First-principles data

SSe₂Sn₅Te₂ (space group R3m), with the lattice vectors of Pb₅SSe₂Te₂
functional: DFT-HSE06
calculated smallest direct gap: 0.547 eV

Pb (space group Im-3m)
functional: HSE12s
density of states within about 0.2 eV of the Fermi energy: 0.540 states/eV per atom
average electron speed at the Fermi level: 14.68 10⁵ m/s

CaZn2GaSi (space group I-4m2)
functional: DFT-HSE06
remark: without LO-TO splitting
maximum zone-center phonon frequency (no LO-TO splitting): 237 cm-1

La2O3 (space group Pnma)
functional: DFT-r2SCAN
static dielectric constant κ: 38.4
measured: La2O3 (phase not stated): static permittivity = 30 (gate dielectric material)

Sc5Al3N8 (space group Pmmm)
functional: r2SCAN0
cell volume per atom: 10.2 Å³ per atom

ZnIn4N4S (space group R3m), +1% biaxial strain in the (0001) plane
functional: r2SCAN+SOC
total energy per atom referenced to zero strain: 2.549 meV atom⁻¹
mean in-plane normal stress in the tension-positive convention: 2.489 GPa

GeO₄Zn₂ (space group I4̄2d), P = 9 GPa
functional: DFT-r2SCAN
a-axis lattice constant: 6.893 angstrom
cell parameter along the c axis: 6.552 angstrom
density ρ: 5.705 g/cc
mean nearest-neighbour distance: 1.800 angstrom
⟨d⟩ from the Ge site to its 4 NNs: 1.748 angstrom
measured: GeO4Zn2 (R-3) at ambient pressure: density = 4.823 g/cm³

Pd₅Rh (space group P4/mmm), ε_biax = -1% in the (100) plane
functional: PET-OMat-S (machine-learned potential)
cell volume per atom: 15.0 Å³ per atom

AuCaP (space group Cmcm)
functional: DFT (LDA)
cell volume per atom: 19.7 Å³ per atom
measured: AuCaP (P63/mmc): volume = 20.47 Å³/atom (diffraction)

AlAs₂In₃Sb₂ (space group P3m1), -1% [0001] uniaxial strain
functional: DFT-r2SCAN
cell volume per atom: 30.1 Å³ per atom

AuBaGa₂Mg (space group Imm2)
functional: PET-OMat-S (machine-learned potential)
wavenumber of the lowest-lying optical phonon at the Brillouin zone centre (negative if imaginary): 59.86 cm-1

Ta5Cr (space group C2/m), +2% uniaxial strain along [001]
functional: r2SCAN+rVV10
density of states within about 0.2 eV of the Fermi energy: 1.133 states/eV per atom
total energy per atom referenced to zero strain: 3.638 meV atom⁻¹
applied uniaxial stress (σ > 0 for tension): 3.352 GPa

AgAu₅ (space group P4/mmm)
functional: DFT-r2SCAN
density of states within about 0.2 eV of the Fermi energy: 0.281 states/eV per atom
intraband plasma frequency ω_p (isotropic average): 8.778 eV
intraband plasma frequency ω_p (E ∥ ab): 9.100 eV
Drude plasma energy ħω_p along the c axis: 8.095 eV
product of resistivity and electron mean free path, averaged over directions: 8.934 10⁻¹⁶ Ω m²
in-plane ρ_0 × λ (⊥ c): 8.302 10⁻¹⁶ Ω m²

AlAsGaSb (space group Pmm2), ε_biax = -0.8% in the (001) plane
functional: DFT (LDA)
cell volume per atom: 24.9 Å³ per atom

GaTi₃ (space group P6₃/mmc), with the lattice vectors of Ti₃Sn
functional: DFT-HSE06
calculated electronic band gap: 0.00 eV

Cu₂IrMg (space group P4/mmm)
functional: DFT-r2SCAN
phonon-induced electrical resistivity parallel to the basal plane at 300 K: 8.266 μΩ-cm
c-axis electron-phonon resistivity at 300 K: 9.693 μΩ-cm
electron-phonon mass enhancement parameter λ: 0.291
electron mean free path at 300 K: 10.77 nm